First-principles data

Crystal, Symmetry, System, Theory, Remark, Result, experiment
monoclinic wolframite NbO4Sc, -, "Cd_Nb center, 1 of 4 replaced", DFT (PBEsol), -, calculated max. energy gap near E_F 2.871 eV; calculated occupied-unoccupied gap 0.000 eV, "undoped NbO4Sc (monoclinic wolframite-type, P2/c): band gap = 4.8 eV (powder, UV-vis diffuse reflectance)"
AlCdLa3S7, "P6_3, #173", "Cd_i× center, 24-atom supercell", PBE0-1/3, doubtful, calculated max. energy gap near E_F 2.189 eV, -
NaHCN2, "Pbcm, #57", "O_i× center, 40-atom supercell", hybrid DFT (HSE06), -, calculated max. energy gap near E_F 4.635 eV; calculated occupied-unoccupied gap 4.635 eV, -
Lu2O2S, "P-3m1, #164", -, hybrid DFT (HSE06), -, calculated max. energy gap near E_F 4.194 eV; calculated occupied-unoccupied gap 4.194 eV, "band gap = 4.48 eV (powder, diffuse reflectance)"
Al8As5PSb2, "Cm, #8", -, rSCAN, -, calculated max. energy gap near E_F 0.753 eV; calculated occupied-unoccupied gap 0.753 eV, -
C2SiTi, "P-4m2, #115", -, DSH, -, calculated max. energy gap near E_F 1.661 eV; calculated occupied-unoccupied gap 1.661 eV, -
InGa2Al5As8, Cm, "neutral Al vacancy (site 2 of 5), 32-atom cell", hybrid DFT (HSE06), "doubtful: the moment doesn't fit the electron count, so bands are partly filled on this k-mesh", calculated max. energy gap near E_F 0.830 eV; calculated occupied-unoccupied gap 0.000 eV; total magnetic moment per cell 1.5 Bohr magnetons; maximum local spin moment 0.297 Bohr magnetons, -
Ag2CdSSe3Si, "Cm, #8", "Cu_Cd center, 1 of 4 replaced", hybrid DFT (HSE06), -, calculated max. energy gap near E_F 1.178 eV; calculated occupied-unoccupied gap 0.000 eV; total magnetic moment per cell 1 Bohr magnetons; maximum local spin moment 0.300 Bohr magnetons, -